{"formula": "VWAs2Cl2", "sg": "P-6m2, No. 187", "case": "at 6 GPa", "xc": "PBE+D3(BJ)", "volume [Å³ per atom]": 16.1}
{"formula": "Y2ScInN4", "sg": "R3m", "case": "-3.6% biaxial strain in the (0001) plane, other dimensions held", "xc": "GGA-PBE", "hole mass (harmonic mean over directions) [m_e]": 0.425, "energy relative to the unstrained cell [meV/atom]": 50.57, "mean in-plane stress, positive in tension [GPa]": -17.84}
{"formula": "Ru2NiCu", "sg": "R3m", "xc": "PET-OMat-S (machine-learned potential)", "energy of formation [eV per atom]": 0.15}
{"formula": "rock-salt InSb", "sg": "Fm-3m", "xc": "AM05", "density of states within about 0.2 eV of the Fermi level [states/eV per atom]": 0.625, "mean Fermi velocity [10⁵ m/s]": 10.06}
{"formula": "GaAlAsSb", "sg": "R3m", "case": "+0.5% uniaxial strain along [0001]", "xc": "GGA-PBEsol", "energy relative to the unstrained cell [meV/atom]": 0.195, "uniaxial stress, positive in tension [GPa]": 0.549}
{"formula": "hexagonal TiBaO3", "sg": "P6_3/mmc, No. 194", "case": "+2% uniaxial strain along [1-100]", "measured": "unstrained TiBaO3 (P63/mmc): volume = 13.21 Å³/atom (296 K, diffraction)", "xc": "r²SCAN", "volume [Å³ per atom]": 13.4}
{"formula": "Ge2Si3C3Sn2", "sg": "R3m, No. 160", "xc": "GGA-PBEsol", "energy of formation [eV per atom]": 0.43}
{"formula": "AlAgLi2", "sg": "F-43m, No. 216", "measured": "volume = 16.00 Å³/atom (diffraction)", "xc": "GGA-PBEsol", "volume [Å³ per atom]": 15.1}
{"formula": "Hg2TeO3", "sg": "Pma2", "case": "at 1.5 GPa", "measured": "Hg2TeO3 (Pma2) at ambient pressure: volume = 19.69 Å³/atom (diffraction)", "xc": "r2SCAN+D3(BJ)", "volume [Å³ per atom]": 18.3}
{"formula": "Al2GaScN4", "sg": "P-42m, No. 111", "xc": "DFT-LDA", "hole mass (harmonic mean over directions) [m_e]": 2.682}
{"formula": "WSSe", "case": "nanosheet, +2% biaxial strain in its plane", "xc": "GGA-PBE", "remark": "doubtful", "electron affinity [eV]": 4.42}
{"formula": "β-MgCl2", "sg": "P-3m1", "measured": "volume = 22.68 Å³/atom (diffraction)", "xc": "PBEsol+D3", "volume [Å³ per atom]": 21.6}
{"formula": "GaZn4CdOs2", "sg": "R-3m, No. 166", "case": "at 4 GPa", "xc": "PET-OMAD-S (machine-learned potential)", "volume [Å³ per atom]": 13.9}
{"formula": "CsCl-type RhMn", "measured": "volume = 14.10 Å³/atom (diffraction)", "xc": "revPBE", "volume [Å³ per atom]": 14.3}
{"formula": "Al5Co4NbTi2", "sg": "Pm, No. 6", "xc": "MACE-MPA-0 (machine-learned potential)", "volume [Å³ per atom]": 13.7}
{"formula": "SiGe", "sg": "R3m, No. 160", "case": "+1% biaxial strain in the (0001) plane", "xc": "PBE0", "calculated smallest direct gap [eV]": 1.631}
{"formula": "WS2", "sg": "I-42d, No. 122", "measured": "WS2 (phase not stated): density = 7.5 g/cm³ (hexagonal)", "xc": "GGA-PBEsol", "density [g/cm³]": 6.503, "mean distance to the nearest neighbour [Å]": 2.261, "lattice constant a [Å]": 5.183, "lattice constant c [Å]": 9.428, "mean distance from the W site to its 4 nearest neighbours [Å]": 2.261}
{"formula": "TiHfO4", "sg": "I-4m2, No. 119", "xc": "RPBE", "volume [Å³ per atom]": 13.3}
{"formula": "SnTiSr2O6", "sg": "P4/mmm, No. 123", "xc": "HSE", "calculated band gap [eV]": 4.41}
{"formula": "NiCoAs2", "sg": "P-3m1, No. 164", "case": "-2.4% uniaxial strain along [11-20], other dimensions held", "xc": "PET-MAD-S 1.6 (machine-learned potential)", "energy relative to the unstrained cell [meV/atom]": 6.042, "uniaxial stress, positive in tension [GPa]": -5.850}
{"formula": "Ni3Co5SiGe3", "sg": "P3m1, No. 156", "case": "at 4 GPa", "xc": "PET-OMat-S (machine-learned potential)", "volume [Å³ per atom]": 11.2}
{"formula": "AcI3", "sg": "P6_3/m, No. 176", "xc": "GGA-PBEsol", "volume [Å³ per atom]": 40.5}
{"formula": "InScN2", "sg": "R-3m, No. 166", "case": "at 4 GPa", "xc": "GGA-PBE", "change in volume [%]": -2.110}
{"formula": "GeSi2C3", "sg": "Imm2, No. 44", "xc": "rSCAN", "remark": "doubtful: it includes the strain energy of another functional's geometry", "energy of formation [eV per atom]": 0.50}